Calculated properties

Formula, Symmetry, Case, experiment, Theory, Remark, Result
AgInS, Ima2, on the lattice of AgAuS, -, rev-vdW-DF2, -, reflectance at 589 nm 47.85 %; real part of the complex refractive index at 589 nm 2.946; extinction coefficient k at 589 nm 2.650; real part of the complex refractive index at 193 nm 1.196; extinction coefficient k at 193 nm 1.768
SrLu2HfO6, R-3, -, -, LAK, -, calculated band gap 4.34 eV
orthorhombic ScZnAlSn, #47, -, -, revTPSS, doubtful: it includes the strain energy of another functional's geometry, enthalpy of formation -0.42 eV atom⁻¹
Cs2AgBiBr6, Fm-3m, -, "Cs2AgBiBr6 (Fm-3m): smallest direct gap = 2.5 eV (film, optical absorption)", DFT-LDA, -, calculated minimum direct energy gap 2.162 eV